{"compound": "Ba(H2Se)(SeH)2", "space_group": "Pmc21", "method": "r2SCAN+rVV10", "formation energy [eV per atom]": -0.63}
{"compound": "orthorhombic VHoB4", "space_group": "Pbam, No. 55", "method": "DFT (r2SCAN)", "formation energy [eV per atom]": -0.80}
{"compound": "stillwellite-type BaBPO5", "method": "r2SCAN0", "formation energy [eV per atom]": -2.98}
{"compound": "VLuO3 perovskite", "method": "hybrid DFT (HSE06)", "formation energy [eV per atom]": -3.24}
{"compound": "tetragonal TiCrPdO6", "space_group": "P4_2nm, No. 102", "method": "r2SCAN+U", "formation energy [eV per atom]": -1.94}
{"compound": "post-spinel Mn2NaO4", "method": "DFT (r2SCAN)", "formation energy [eV per atom]": -2.10}
{"compound": "tetragonal BeCaAsF", "space_group": "P4/nmm, No. 129", "method": "DFT (r2SCAN)", "formation energy [eV per atom]": -2.08}
{"compound": "tetragonal CuNbGe", "space_group": "P4/nmm, No. 129", "method": "DFT (r2SCAN)", "formation energy [eV per atom]": -0.34}
{"compound": "monoclinic IrY3Ge3", "space_group": "C2/m, No. 12", "method": "DFT (r2SCAN)", "formation energy [eV per atom]": -0.99}
{"compound": "NbFeAl", "space_group": "Amm2", "method": "DFT (r2SCAN)", "formation energy [eV per atom]": -0.30}
{"compound": "rhombohedral Ag2ZnC2O6", "space_group": "R-3, No. 148", "method": "r2SCAN+rVV10", "formation energy [eV per atom]": -1.18}
{"compound": "hexagonal Nb3In2S6", "space_group": "P-62m, No. 189", "method": "DFT (r2SCAN)", "formation energy [eV per atom]": -1.03}
{"compound": "monoclinic RuZnO4", "space_group": "P2/c, No. 13", "system": "spin polarisation off", "method": "DFT (r2SCAN)", "formation energy [eV per atom]": -1.09}
{"compound": "rhombohedral Cs2B12I12", "space_group": "R-3, No. 148", "method": "DFT (r2SCAN)", "formation energy [eV per atom]": -0.51}
{"compound": "spinel Rh2CoO4", "method": "r2SCAN+U", "formation energy [eV per atom]": -1.11}
{"compound": "orthorhombic Mn2CuO6", "space_group": "Pnnm, No. 58", "method": "r2SCAN+U", "formation energy [eV per atom]": -1.25}
{"compound": "Ga2Si2O7", "space_group": "P-1", "method": "DFT (r2SCAN)", "formation energy [eV per atom]": -2.56}
{"compound": "monoclinic W2SrO6", "space_group": "C2/m, No. 12", "method": "DFT (r2SCAN)", "formation energy [eV per atom]": -2.56}
{"compound": "orthorhombic La3As2S", "space_group": "Immm, No. 71", "method": "DFT (r2SCAN)", "formation energy [eV per atom]": -2.06}
{"compound": "zinc-blende CdS", "space_group": "F-43m", "method": "hybrid DFT (HSE06)", "formation energy [eV per atom]": -0.77, "experiment": "formation enthalpy -147.6 kJ/mol (powder, 298 K, oxide melt drop solution calorimetry)"}
{"compound": "Ba2MnO4", "space_group": "I4/mmm", "method": "r2SCAN+U", "formation energy [eV per atom]": -2.62}
{"compound": "tetragonal Ag2BaAs2", "space_group": "I4/mmm, No. 139", "method": "DFT (r2SCAN)", "formation energy [eV per atom]": -0.58}
{"compound": "trigonal Pt2SrO6", "space_group": "P-31m, No. 162", "system": "spin polarisation off", "method": "DFT (r2SCAN)", "formation energy [eV per atom]": -1.13}
{"compound": "orthorhombic Rb7O3F", "space_group": "Cmcm, No. 63", "method": "DFT (r2SCAN)", "formation energy [eV per atom]": -1.35}